Shear modulus, by material and method

hexagonal ReB2. Calculations give 301 GPa with PBE0, 294 GPa with LDA and 273 GPa with GGA-PBE. Experiment gives 273 GPa (hexagonal ReB2 type, 295 K, resonant ultrasound spectroscopy) and 276 GPa (polycrystal, 300 K, resonant ultrasound spectroscopy).

TeO2 (P43212). Calculations give 29.37 GPa with GGA-PBE, 30.68 GPa with GGA-PBEsol and 31.64 GPa with PET-OMAD-S (machine-learned potential). In the lab it is 20.42 GPa (tetragonal, 293 K, Hill average from single-crystal constants, ultrasonic pulse), 20.15 GPa (tetragonal, 298 K, Hill average from single-crystal constants, ultrasonic pulse) and 20.4 GPa (paratellurite, 298 K, isotropic average).

CaMoO4 (I41/a). Calculations give 38.2 GPa with LDA and 35.17 GPa with PET-OMat-S+D3(BJ) (machine-learned potential). Experiment gives 39.9 GPa (powellite, single crystal, 298 K, isotropic average), 40 GPa (tetragonal, single crystal, 298 K, Hill average of single-crystal constants, adiabatic, ultrasonic pulse) and 39.84 GPa (293 K, Hill average from single-crystal elastic constants).

Ti2SnC MAX phase (P63/mmc). Calculations give 92.2 GPa with GGA-PBE, 106 GPa with LDA and 103 GPa with HSE06. Experiment gives 83.9 GPa.